First-principles data

zincblende MnTe
functional: PET-OMat-S (machine-learned potential)
volume: 32.5 Å³/atom
experimental value: MnTe (P63/mmc): volume = 25.70 Å³/atom (300 K, diffraction)

AgBa2Cu (R3m), ε_biax = -1% in the (11-20) plane
functional: DFT-HSE06
volume: 39.7 Å³/atom

BaCaAs2 (P-6m2), +1% uniaxial strain along [1-100]
functional: SG4
volume: 30.5 Å³/atom

AgGa3La2 (P3m1), P = 1.5 GPa
functional: OFR2
volume: 22.7 Å³/atom

Ag4I5Li (R-3m)
functional: DFT-PBEsol
volume: 26.7 Å³/atom

Al2Si (P4/nmm)
functional: DFT-HSE06
volume: 16.3 Å³/atom

Ga2Ru (Fddd), P = 1.5 GPa
functional: revPBE0
volume: 14.0 Å³/atom

Al3AsIn4P6 (R3m)
functional: HSE12
volume: 23.6 Å³/atom

V2Au (C2/m)
functional: r2SCAN+SOC
volume: 14.5 Å³/atom

B2 HfRh
functional: DFT-r2SCAN
volume: 17.2 Å³/atom
experimental value: volume = 16.80 Å³/atom (diffraction)

Sc2Te (I4/mmm), ε_biax = +1.5% in the (001) plane
functional: PET-OMat-S (machine-learned potential)
volume: 23.3 Å³/atom

CaIrRh (Imma)
functional: DFT-r2SCAN
volume: 17.7 Å³/atom

Ge2Sn (P-3m1), ε_biax = +1% in the (0001) plane
functional: PET-OMat-S (machine-learned potential)
volume: 28.5 Å³/atom

O2Sb2Se (I4/mmm)
functional: optB88-vdW
volume: 18.1 Å³/atom

Al3NbRh2 (P4/mmm)
functional: DFT-r2SCAN
volume: 14.3 Å³/atom

BaCaMgTe3 (Cmcm)
functional: DFT-PBEsol
volume: 33.1 Å³/atom

Au2OP2Se3 (Cm)
functional: rVV10
volume: 22.9 Å³/atom

Pd2AgS3 (P-3m1)
functional: TPSSh
volume: 18.4 Å³/atom

AgScYZn (F-43m)
functional: PET-OMat-S (machine-learned potential)
volume: 21.7 Å³/atom

Al2CaGe2 (P4/nmm)
functional: r2SCAN+SOC
volume: 21.0 Å³/atom
experimental value: Al2CaGe2 (P-3m1): volume = 21.68 Å³/atom (293 K, diffraction)

RhRuTa2 (Fm-3m)
functional: SCAN
volume: 15.6 Å³/atom

MoRu2Si3 (P4/mmm)
functional: DFT-r2SCAN
volume: 12.8 Å³/atom

B19 AuCd (Pmma)
functional: r2SCAN+SOC
volume: 18.7 Å³/atom
experimental value: volume = 18.27 Å³/atom (diffraction)

Ga5MgO8 (F-43m)
functional: MACE-MPA-0 (machine-learned potential)
volume: 10.9 Å³/atom

C4HfSiV2 (P3m1)
functional: r2SCAN+rVV10
volume: 12.1 Å³/atom

CaSi2SrZn2 (P-3m1)
functional: optB88-vdW
volume: 22.7 Å³/atom

Cr3Al (Pm-3n)
functional: AM05
volume: 11.7 Å³/atom

BaF6Ge2 (Immm)
functional: DFT-PBEsol
volume: 15.7 Å³/atom

Al3Cu2PtRh2 (Cmm2)
functional: PET-MAD-S 1.6 (machine-learned potential)
volume: 13.5 Å³/atom

AlCu2Sr2 (Immm)
functional: DFT-HSE06
volume: 25.8 Å³/atom

Na3S2Se2V (Fmm2)
functional: OFR2
volume: 22.4 Å³/atom

TaNbCo6Al4 (I4/mmm)
functional: PET-OMat-S (machine-learned potential)
volume: 12.5 Å³/atom